First-principles data

RuFe2Al3 in P4/mmm was studied in MVS, where its density of states within about 0.2 eV of the Fermi energy equals 0.891 states/eV per atom, its spin polarisation near the Fermi level equals -48.80 % and its maximum spin magnetic moment on a single atom equals 2.257 Bohr magnetons.
Sn4Zn4SeSTe6 in P-1 was studied in WC, where its density of states within about 0.4 eV of the Fermi energy equals 0.259 states/eV per atom.
WCuCa2O6 in C2/m (on the lattice of Sr2CuWO6) was studied in DFT-HSE06, where its net magnetic moment μ equals 0.10 Bohr magnetons per atom.
When MgTi2O5 (Cmcm) is measured, the formation enthalpy is -2509 kJ/mol (298 K, NIST-JANAF thermochemical tables). Within DFT-PBEsol, karrooite (magnesium dititanate) in Cmcm is found to have a heat of formation of -3.11 eV per atom.
Within PET-OMat-S (machine-learned potential), CrTa2HfC3 in R3m is found to have a cell volume per atom of 12.1 A^3/atom.
Within DFT-r2SCAN, ordered CdS0.125Se0.875 in P3m1 is found to have a heat of formation of -0.76 eV per atom.
Within GFN1-xTB (tight binding), SnZr4Se10 in C2/m (remark: doubtful: it relaxed to a cell whose proportions differ from the given one's by over 8%) is found to have a density of states within about 0.4 eV of the Fermi energy of 0.630 states/eV per atom.
Within vdW-DF3-opt2, CaAsF in Cmcm (remark: doubtful: the k-mesh, or the interpolation on it, may be too coarse) is found to have a density of states within about 0.2 eV of the Fermi energy of 0.121 states/eV per atom.
Fe3V in Pm-3n was studied in DFT-r2SCAN (remark: doubtful), where its heat of formation equals -0.04 eV per atom.
Within TM, NiFe3 in Pm-3n is found to have a density of states within about 0.2 eV of the Fermi energy of 0.836 states/eV per atom, a spin polarisation near the Fermi level of -56.15 % and a maximum spin magnetic moment on a single atom of 2.592 Bohr magnetons.
Within TASK, PbBi2O5 in Cmc21 (on the lattice of Bi2GeO5) is found to have a computed energy band gap of 1.10 eV.
VTi2SSe5 in P3m1 (+3% shear strain between [11-20] and [1-100]) was studied in PBEsol+DMFT, where its largest local d moment surviving at long times in the paramagnet equals 0.935 Bohr magnetons, its largest instantaneous d-electron local moment equals 2.007 Bohr magnetons and its effective mass enhancement equals 1.784.